Calculated properties

Formula	Space group	Case	Method	Remark	Result	lab value
orthorhombic Cu2 Rb2 S1 Te1	Amm2, #38	substitutional Sb impurity at the S site (SbS), 1 in 6	DFT (LDA)	doubtful: it includes the strain energy of another functional's geometry	ΔE_sub 2.68 eV	-
monoclinic Al1 Ga2 In3 P6	Pm, #6	neutral P vacancy (VP) (site 1 of 6), 24-atom cell	DFT-HSE06	-	calculated energy gap between occupied and unoccupied states 0.000 eV	-
A15 Nb3Si	Pm-3n, #223	substitutional Mg impurity at the Nb site (MgNb), 1 in 24	r2SCAN+rVV10	-	ΔE_sub 0.97 eV	-
rhombohedral lanthanum oxide	R-3c, #167	-	DFT-r2SCAN	-	a 6.244 angstrom; length of lattice vector c 15.61 angstrom; ρ_calc 6.159 g cm⁻³; average nearest-neighbour interatomic distance 2.398 angstrom; mean separation ⟨d⟩ between lanthanum and its 6 closest neighbors 2.451 angstrom	La2O3 (hexagonal, P-3m1): density = 6.51 g/cm³ (X-ray)
tetragonal Al4 Ge2 La2 Ni1 (100) surface	I4/mmm, #139	6.3 Å film	HISS+SOC	-	DOS near E_F (about ±0.2 eV) 0.309 states/eV per atom	-
MnNi4Ge	C2/m	-	r2SCAN+rVV10	doubtful: it includes the strain energy of another functional's geometry	enthalpy of formation -0.21 eV per atom	-
Y2PdGa	Fm-3m	(110) surface, 12.4 Å film	optB88-vdW	-	DOS near E_F (about ±0.2 eV) 0.777 states/eV per atom	-
monoclinic gadolinium tantalate	P2/c, #13	-	DFT-HSE06	-	total magnetic moment per atom 1.17 μB/atom	GdTaO4 (C2/c): saturation moment per atom = 1.147 μB (powder, saturating magnetisation at 2 K and 9 T)
monoclinic Ge1 La6 Te5	C2/m, #12	-	vdW-DF	doubtful: it includes the strain energy of another functional's geometry	enthalpy of formation -1.52 eV per atom	-
trigonal Al3 Cu1 Ga2 Y3	P31m, #157	neutral Al vacancy (VAl), 27-atom cell	DFT-PBEsol	-	DOS near E_F (about ±0.4 eV) 0.398 states/eV per atom	-
RbNa5As2	Immm	(010) surface, 13.4 Å film	DFT-HSE06	-	calculated E_g^dir 0.587 eV	-
Cd2ZnSe3	Imm2	(010) surface, 6.3 Å film	DFT-r2SCAN	-	surface energy σ 0.42 J/m2	-
tetragonal Al1 Ge5 Ni4 Ta2	I4/mmm, #139	-	DFT-HSE06	-	mean atomic volume 13.7 A^3/atom	-
orthorhombic Ca2 Cl5 Rb1	Immm, #71	neutral interstitial Cu (Cu_i), 32-atom cell	DD-RSH-CAM	-	calculated maximum bandgap in the neighbourhood of the Fermi energy 4.932 eV; calculated energy gap between occupied and unoccupied states 2.019 eV; net spin magnetization integrated over the cell 1 μB; largest local spin magnetic moment μ_spin 0.089 μB	-
Au1 Bi2 Y1	-	thin (101)-oriented layer, about 8 Å thick ({112} on the underlying tetragonal axes)	BEEF-vdW	-	DOS near E_F (about ±0.2 eV) 0.496 states/eV per atom	-
trigonal In3 Pt2	P-3m1, #164	substitutional Li impurity at the In site (LiIn) (11-fold site), 1 in 18	DFT-PBEsol	doubtful	ΔE_sub -0.33 eV	-
Ca2ZnNSb	P21/m	-	DFT-r2SCAN	-	ρ_calc 4.284 g cm⁻³; average nearest-neighbour interatomic distance 2.240 angstrom; a 6.890 angstrom; lattice parameter b 4.023 angstrom; length of lattice vector c 8.278 angstrom; angle between the a and c axes of the conventional cell 108.1 deg	-
Sr6Pt2Pd	-	(10-10) film, about 13 Å thick (on the ordered crystal's own axes), with Cu for the outermost Pt	DFT-PBEsol	-	average nearest-neighbour interatomic distance 2.955 angstrom; height difference Δz between the highest and lowest atoms 10.81 angstrom; substituent–host NN distance in the slab 3.037 angstrom	-
monoclinic Ga4 S1 Se3	Cm, #8	ultrathin sheet, 1 layer	DFT-r2SCAN	doubtful	ionisation energy 6.21 eV	-
hexagonal Al9 Ca1 Ir2	P6/mmm, #191	substitutional Cu impurity at the Ir site (CuIr), 25% Cu	DFT-HSE06	-	DOS near E_F (about ±0.4 eV) 0.209 states/eV per atom	-
perovskite YRuO3	-	-	PET-OMat-S (machine-learned potential)	-	mean atomic volume 11.6 A^3/atom	-
LaAg6Al6	C2/m	neutral Al-on-Ag antisite (site 1 of 3), 26-atom cell	HSE12s	-	DOS near E_F (about ±0.4 eV) 0.280 states/eV per atom	-
double perovskite strontium yttrium tantalate (010) surface	-	8.8 Å film	DFT-PBEsol	-	surface energy σ 1.18 J/m2	-
LaMnSbO6	P312	-	DFT-r2SCAN	-	largest local spin magnetic moment μ_spin 2.814 μB	-